Calculated properties

compound	measured	theory	remark	maximum zone-center phonon frequency (no LO-TO splitting) [cm-1]
manganosite (MnO)	highest zone-centre phonon = 267.8 cm⁻¹ (rock salt, paramagnetic, single crystal, 300 K, inelastic neutron scattering)	r2SCAN0	without LO-TO splitting	274
alpha-MoO<sub>3</sub>	highest zone-centre phonon = 996 cm⁻¹ (298 K, b_u Mo-O stretch, infrared)	PET-OMAD, harmonic, on a structure that the potential relaxed and DFT didn't	without LO-TO splitting	1017